At the PBEsol level, AlAs<sub>3</sub>Ga<sub>2</sub> (P3m1, no. 156) shows an atomic volume of 22.7 A^3/atom. According to SevenNet-l3i5 (machine-learned potential), Zr2PdIn (P4/mmm) has a formation energy of -0.48 eV atom⁻¹. According to HSE06, C<sub>3</sub>Hf<sub>2</sub>Ti (I4/mmm, no. 139) (remark: without LO-TO splitting) has a highest phonon wavenumber at q = 0 (without LO–TO splitting) of 728 1/cm. According to r2SCAN, Ba<sub>2</sub>Sb (I4/mmm, no. 139) (under uniaxial strain of -1% in the [110] direction) has a mean ε<sub>trans</sub> of 0.160 %. According to PET-OMat-S (machine-learned potential), AuLaSb<sub>2</sub> (P4/nmm, no. 129) (remark: without LO-TO splitting) has a highest phonon wavenumber at q = 0 (without LO–TO splitting) of 144 1/cm. According to HSE06, CrAlH6 (R-3, #148) (remark: without LO-TO splitting) has a highest phonon wavenumber at q = 0 (without LO–TO splitting) of 2042 1/cm. According to SevenNet-l3i5 (machine-learned potential), Cu<sub>3</sub>In<sub>2</sub>Zr<sub>2</sub> (R-3m, no. 166) (remark: without LO-TO splitting) has a highest phonon wavenumber at q = 0 (without LO–TO splitting) of 185 1/cm. At the r2SCAN level, Ba<sub>2</sub>O<sub>6</sub>SbY (R-3, no. 148) shows a calculated bandgap of 4.69 eV. According to PBEsol, AlAu<sub>2</sub>BaGe (F222, no. 22) has an atomic volume of 22.3 A^3/atom. At the v2-sregTM level, C<sub>5</sub>PbSi<sub>4</sub> (I-4, no. 82) shows a hole effective mass (harmonic mean over directions) of 1.106 m₀. According to PBEsol, Po<sub>2</sub>SSeZn<sub>4</sub> (I-4, no. 82) (under uniaxial strain of +2% in the [110] direction) (remark: without LO-TO splitting) has a highest phonon wavenumber at q = 0 (without LO–TO splitting) of 282 1/cm. According to MACE-MPA-0 (machine-learned potential), Ag<sub>2</sub>Sn<sub>3</sub>Sr (P6/mmm, no. 191) has a shear modulus (VRH average) of 10.56 GPa, a VRH Young's modulus of 29.23 GPa, a second-order elastic constant C<sub>11</sub> of 58.60 GPa, a second-order elastic constant C<sub>12</sub> of 32.27 GPa, a second-order elastic constant C<sub>13</sub> of 30.27 GPa and a second-order elastic constant C<sub>33</sub> of 74.05 GPa. According to HSE06, FeI<sub>4</sub>Li (I-4, no. 82) (remark: not the ground state) has a calculated bandgap of 2.34 eV. At the GW (G0W0@r2SCAN) level, gamma-indium monoselenide (+3.38% shear deformation between [1-100] and [11-20]) shows a calculated E<sub>g</sub> (direct) of 1.421 eV. In experiments on unstrained InSe (rhombohedral, R3m), the smallest direct gap is 1.35 eV. At the MN12-SX level, orthorhombic indium monosulfide shows a calculated bandgap of 1.72 eV. In the lab, it shows a band gap of 1.9 eV (single crystal, 300 K, optical measurements). According to PBEsol, manganese monosilicide (Pm-3m, no. 221) has a bulk modulus K of 248 GPa. In the lab, MnSi (P213) shows a bulk modulus of 167 GPa (X-ray diffraction in a diamond anvil cell). At the HISS level, AgCRuY<sub>2</sub> (P4/mmm, no. 123) shows a calculated bandgap of 0.00 eV. According to MS0, TiWAl (I4mm) has a calculated bandgap of 0.00 eV. At the PBEsol level, tribarium silicate (P-43m, no. 215) shows a static k value of 15.9. According to PBEsol on HSE06 bands + SOC, B2NP (I-42d) (-3.6% biaxial strain in the (001) plane) has a directionally averaged electron mobility at room temperature of 1090 cm² V⁻¹ s⁻¹, an out-of-plane component of the electron mobility μ<sub>n</sub> under in-plane strain (300 K) of 1590 cm² V⁻¹ s⁻¹, an orientation-averaged mobility of holes at room temperature of 308.6 cm² V⁻¹ s⁻¹ and an average μ<sub>h</sub> in the strain plane at room temperature of 286.5 cm² V⁻¹ s⁻¹. At the HSE06 level, CaScAu2Pb2 (P-3m1) shows a min. optical phonon freq. at Γ (imag. as negative) of 43.17 1/cm. At the r2SCAN level, HfNV<sub>2</sub> (P4/nmm, no. 129) (remark: without LO-TO splitting) shows a highest phonon wavenumber at q = 0 (without LO–TO splitting) of 524 1/cm. At the SCAN level, GaGeNaSe<sub>4</sub> (I-4, no. 82) shows a hole effective mass (harmonic mean over directions) of 0.750 m₀. At the PBEsol level, AuTa<sub>2</sub> (Fmmm, no. 69) shows a DOS within ~0.4 eV of E<sub>F</sub> of 0.649 states/eV per atom.